Computed values

Crystal, Symmetry, Case, Functional, Result, experimental value
NbTaN2, P-6m2, -1% biaxial strain in the (0001) plane, DFT-PBE, lattice constant a 2.946 Å; lattice constant c 16.89 Å; density 11.84 g/cm³; mean distance to the nearest neighbour 2.203 Å; shortest distance from Ta to its first shell of neighbours 2.200 Å; longest distance from Ta to its first shell of neighbours 2.216 Å, -
HfZrW4, F-43m, -, DFT-PBEsol, lattice constant a 7.563 Å; density 15.43 g/cm³; mean distance to the nearest neighbour 2.828 Å, -
Bi2O2Se, "I4/mmm, tetragonal", -, DFT-PBEsol, lattice constant a 3.874 Å; lattice constant c 12.15 Å; density 9.631 g/cm³; mean distance to the nearest neighbour 2.504 Å, "a = 3.88, c = 12.16 Å (tetragonal layered)"
PbTi2SnO6, P4/mmm, -, DFT-PBE, lattice constant a 3.958 Å; lattice constant c 7.915 Å; density 6.932 g/cm³; mean distance to the nearest neighbour 2.139 Å; shortest distance from Sn to its first shell of neighbours 2.785 Å; longest distance from Sn to its first shell of neighbours 2.799 Å, -
Li2NbBiO6, "R3, rhombohedral", +2.4% biaxial strain in the (0001) plane, DFT-PBEsol, lattice constant a 5.468 Å; lattice constant c 28.84 Å; density 5.492 g/cm³; mean distance to the nearest neighbour 1.980 Å; shortest distance from Nb to its first shell of neighbours 1.851 Å; longest distance from Nb to its first shell of neighbours 1.882 Å, -
DyNbS4, "I-4m2, tetragonal", at 1 GPa, DFT-PBEsol, lattice constant a 5.002 Å; lattice constant c 10.98 Å; density 4.637 g/cm³; mean distance to the nearest neighbour 2.449 Å; shortest distance from Dy to its first shell of neighbours 2.526 Å; longest distance from Dy to its first shell of neighbours 2.693 Å, -
WPF, P-6m2, -, rev-vdW-DF2, lattice constant a 2.829 Å; lattice constant c 12.96 Å; density 8.642 g/cm³; mean distance to the nearest neighbour 2.417 Å, -
LiCaCu4, "Cmmm, orthorhombic", +1% biaxial strain in the (100) plane, DFT-PBE, lattice constant a 4.998 Å; lattice constant b 9.344 Å; lattice constant c 4.216 Å; density 5.080 g/cm³; mean distance to the nearest neighbour 2.601 Å; shortest distance from Cu to its first shell of neighbours 2.499 Å, -
Mg2ZnO3, "Pmmm, orthorhombic", -, DFT-PBEsol, lattice constant a 2.996 Å; lattice constant b 4.229 Å; lattice constant c 8.978 Å; density 4.729 g/cm³; mean distance to the nearest neighbour 2.108 Å; shortest distance from O to its first shell of neighbours 2.090 Å, -
Mn2Fe3, Fmmm, -2.4% biaxial strain in the (001) plane, DFT-PBEsol, lattice constant a 2.693 Å; lattice constant b 3.807 Å; lattice constant c 20.19 Å; density 8.904 g/cm³; mean distance to the nearest neighbour 2.331 Å; shortest distance from Fe to its first shell of neighbours 2.331 Å, -
Ga2Al2GeO8, "C2/m, monoclinic", -, DFT-PBEsol, lattice constant a 11.93 Å; lattice constant b 2.955 Å; lattice constant c 9.296 Å; density 4.873 g/cm³; mean distance to the nearest neighbour 1.847 Å; β of the conventional cell 124.9 °, -
ScCoSi, "Pnma, orthorhombic", -, DFT-PBE, lattice constant a 6.445 Å; lattice constant b 3.989 Å; lattice constant c 6.835 Å; density 4.988 g/cm³; mean distance to the nearest neighbour 2.459 Å, "a = 6.401 Å (powder, Guinier X-ray diffraction, on the paper's own axes)"
ReSSe, "P-3m1, trigonal", -, PBE+D3(BJ), lattice constant a 3.156 Å; lattice constant c 12.46 Å; density 9.181 g/cm³; mean distance to the nearest neighbour 2.434 Å; shortest distance from Se to its first shell of neighbours 2.584 Å; longest distance from Se to its first shell of neighbours 2.584 Å, -
Ag3Ga3Sn2, "Pmm2, orthorhombic", -, DFT-PBE, lattice constant a 4.620 Å; lattice constant b 5.864 Å; lattice constant c 6.182 Å; density 7.637 g/cm³; mean distance to the nearest neighbour 2.891 Å; shortest distance from Sn to its first shell of neighbours 2.982 Å, -
ordered Zr0.25Ti0.75O2, "C222, orthorhombic", +3% biaxial strain in the (010) plane, DFT-PBE, lattice constant a 5.606 Å; lattice constant b 9.649 Å; lattice constant c 5.615 Å; density 3.967 g/cm³; mean distance to the nearest neighbour 1.993 Å; shortest distance from Zr to its first shell of neighbours 2.100 Å, -
BaSr3Al2Nb2O12, "I4mm, tetragonal", -, DFT-r2SCAN, lattice constant a 5.590 Å; lattice constant c 15.68 Å; density 5.639 g/cm³; mean distance to the nearest neighbour 2.094 Å, -
MnFeCoNi, "Pmm2, orthorhombic", -1.6% biaxial strain in the (001) plane, DFT-PBEsol, lattice constant a 2.398 Å; lattice constant b 3.419 Å; lattice constant c 4.936 Å; density 9.374 g/cm³; mean distance to the nearest neighbour 2.392 Å; shortest distance from Co to its first shell of neighbours 2.385 Å, -
Cd2TiGeO6, "R3, rhombohedral", +2% biaxial strain in the (0001) plane, DFT-PBE, lattice constant a 5.365 Å; lattice constant c 14.84 Å; density 5.946 g/cm³; mean distance to the nearest neighbour 1.993 Å; shortest distance from Ti to its first shell of neighbours 1.939 Å; longest distance from Ti to its first shell of neighbours 2.091 Å, -
In2NP, "P3m1, trigonal", -, DFT-PBEsol, lattice constant a 3.818 Å; lattice constant c 6.378 Å; density 5.663 g/cm³; mean distance to the nearest neighbour 2.266 Å; shortest distance from In to its first shell of neighbours 2.164 Å; longest distance from In to its first shell of neighbours 2.550 Å, -
InGaAlAs3, P3m1, -, DFT-PBEsol, lattice constant a 4.106 Å; lattice constant c 10.09 Å; density 4.917 g/cm³; mean distance to the nearest neighbour 2.481 Å, -
Cr2VTe4, "C2/m, monoclinic", -2% biaxial strain in the (001) plane, DFT-PBEsol, lattice constant a 13.23 Å; lattice constant b 3.818 Å; lattice constant c 6.883 Å; density 7.279 g/cm³; mean distance to the nearest neighbour 2.663 Å; shortest distance from Cr to its first shell of neighbours 2.651 Å, -
PbGeCS, "P3m1, trigonal", -1.5% biaxial strain in the (0001) plane, PBE+D3(BJ), lattice constant a 3.345 Å; lattice constant c 8.074 Å; density 6.875 g/cm³; mean distance to the nearest neighbour 2.282 Å; shortest distance from Pb to its first shell of neighbours 2.633 Å; longest distance from Pb to its first shell of neighbours 2.633 Å, -
Ba2TiSnO6, P4/mmm, -, DFT-PBE, lattice constant a 4.119 Å; lattice constant c 8.197 Å; density 6.414 g/cm³; mean distance to the nearest neighbour 2.192 Å; shortest distance from Ti to its first shell of neighbours 1.969 Å; longest distance from Ti to its first shell of neighbours 2.060 Å, -
In2GaAlAs4, Pm, -1.5% biaxial strain in the (100) plane, DFT-PBE, lattice constant a 6.984 Å; lattice constant b 4.145 Å; lattice constant c 7.164 Å; density 5.013 g/cm³; mean distance to the nearest neighbour 2.523 Å; shortest distance from Al to its first shell of neighbours 2.478 Å, -